DFT results

Cr3Si-type Nb₃Sb, pressure: 4 GPa by PBEsol -> G_Hill 97.11 GPa, polycrystalline Young's modulus (Hill) 251.7 GPa, c11 367.9 GPa, c12 124.5 GPa, c44 83.45 GPa, Voigt-Reuss-Hill Poisson ratio ν_VRH 0.296
trigonal K₃H₂Br [P3̄m1] by r²SCAN -> crystal density 2.014 g cm⁻³, mean nearest-neighbor separation 2.970 Å, a-axis length 4.254 Å, unit-cell edge length c 10.48 Å, mean distance d_avg of the 6 nearest atoms from the Br site 3.219 Å
tetragonal ordered NaBr₀.₅Cl₀.₅ [P4/mmm], superlattice with a 1 + 1 repeat by PBEsol -> computed band gap 4.48 eV
Pb2Sn2Se2STe [Cm] by HSE06 -> maximum phonon frequency at Γ (simulation cell) 176.1 cm^-1, mixing energy relative to Pb₂Sn₂S₃Te and Pb₂Sn₂Se₃Te in the Cm structure 3.293 meV per atom
tetragonal Ag₂ZnGeTe₄ [I4̄], shear strain of +1.2% between the [100] and [001] directions by MACE-MPA-0 (machine-learned potential) -> lowest zone-centre optic mode frequency (negative when imaginary) 31.10 cm^-1
monoclinic GeHfO₄ [P2₁/c] by PBEsol -> volume 10.9 A^3/atom; vs measured: GeHfO4 (I41/a): volume 10.34 Å³/atom (diffraction)
tetragonal MnPb₂ intermetallic [I4/mcm], shear strain of +1.5% between the [110] and [001] directions by MACE-MPA-0 (machine-learned potential) (remark: without LO-TO splitting) -> highest phonon wavenumber at q = 0 (without LO–TO splitting) 111 cm^-1
MgAlGaSnAs4 [I-4], at 4 GPa by PBEsol+D3(BJ) -> computed band gap 1.18 eV
monoclinic Sr₃Ag₂PdZn₃Ga₃ [Cm] by r²SCAN -> E_form -0.38 eV atom⁻¹
monoclinic cadmium tin oxide Cd₂Sn₃O₈ [C2/m] by WC -> E_form -1.49 eV atom⁻¹
CuGaSTe [I212121] by r²SCAN+D3(BJ)-ATM -> volume 22.4 A^3/atom
cubic ScZrRu₂ intermetallic [Fm3̄m] by PBEsol -> bulk modulus 183 GPa
rhombohedral In₄GaP₂Sb₃ [R3m], under biaxial strain of +1.6% in the (0001) plane by PBEsol -> lowest zone-centre optic mode frequency (negative when imaginary) 26.76 cm^-1
Ni2SiO4 [Fd-3m], +1.5% biaxial strain in the (111) plane by TASK -> largest on-site spin moment 1.689 Bohr magnetons; vs measured: unstrained Ni2SiO4 (Pnma): ordered moment 2.03 μB (for Ni, 2 K, neutron powder diffraction)
cubic francium lutetium indium iodide Fr₂LuInI₆ [Fm3̄m] by r²SCAN -> average electronic part of the relative permittivity 3.913, isotropically averaged refractive index n(λ → ∞) 1.978, Δn (ne − no) 0.000
Fe2PdPtNi4B4 [Amm2] by optB88-vdW -> DOS near EF (about ±0.4 eV) 0.779 states/eV per atom, spin polarization near the Fermi level -27.78 %, largest on-site spin moment 2.014 Bohr magnetons
monoclinic ordered SnSe₀.₇₅S₀.₂₅ [Cm] by LDA -> computed band gap 0.61 eV; vs measured: SnSe0.75S0.25 (alloy, Pnma): band gap 0.94 eV (300 K)
orthorhombic NbRuIrCo intermetallic [Pmmm] by HISS (remark: without LO-TO splitting) -> highest phonon wavenumber at q = 0 (without LO–TO splitting) 244 cm^-1
trigonal RbKLiRhH₆ [P3m1] by rev-vdW-DF2 -> E_form -0.41 eV atom⁻¹
IrPdSi2 [Pmn21] by r²SCAN -> resistivity ρ at 300 K 48.1 uOhm cm
orthorhombic LaAuZn₂Ga intermetallic [Imm2] by PBEsol -> bulk modulus 91 GPa
zinc blende GaSb, pressure: 2 GPa by HSE06 -> computed band gap 0.98 eV; vs measured: GaSb (F-43m) at ambient pressure: band gap 0.68 eV (300 K)
trigonal manganese palladium oxide MnPd₂O₆ [P3̄1m] by MGGAC -> CBM effective mass 0.76 m_e
monoclinic Pb₃Zn₂STe₄ [Cm] by HSE06 -> volume 36.0 A^3/atom